Compound & Space group & Theory & Result & measured \\
\hline
In4GaSb3P2 & Imm2 & PBEsol & formation energy -0.12 eV/atom & - \\
AgTlSe & Pnma & PBEsol & volume 23.4 Å³/atom & volume 25.11 Å³/atom (diffraction) \\
CrVO3 & R32 & MACE-MPA-0 (machine-learned potential) & shear modulus (Hill average) 77.60 GPa; Young's modulus (Hill average) 206.7 GPa; Poisson's ratio (Hill average) 0.332; longitudinal speed of sound in a polycrystal 8.029 km/s; transverse speed of sound in a polycrystal 4.028 km/s; elastic Debye temperature 614.6 K & - \\
WO3 & Pm-3m & rSCAN & volume 13.7 Å³/atom & WO3 (P21/c): volume 13.22 Å³/atom (diffraction) \\